Calculated properties

When Sn (I41/amd) is measured, the volume is 27.06 Å³/atom (298 K, diffraction). PET-OMat-S (machine-learned potential) gives Sn (P63/mmc) a volume of 36.8 Å³/atom.

WC predicts that GaInO3 (No. 161) (biaxial ε∥ = -1.5%, (0001) plane) has a mean electron effective mass of 0.18 m_e.

GW (G0W0 from PBE) gives In2GaAlO6 (No. 187) (biaxial ε∥ = +3.6%, (0001) plane) a theoretical smallest direct gap of 3.336 eV.

SevenNet-0 (machine-learned potential) predicts that SrCaFe2Bi4 (No. 99) (remark: not the ground state) has a lowest optical phonon at the zone centre (negative if imaginary) of -59.60 cm⁻¹.

PET-OMat-S+D3(BJ) (machine-learned potential) gives In3P2As (Pmm2) a formation energy of -0.18 eV/atom.

DFT (PBE) gives SiC (silicon carbide) (No. 8) a density of states within about 0.2 eV of the Fermi level of 0.168 states/eV per atom.

PET-OMAD-S (machine-learned potential) gives InGaAl2N4 (P3m1) a volume of 11.9 Å³/atom.

DFT (PBE) gives Ni3Au3Sn2 (No. 166) a volume of 16.7 Å³/atom.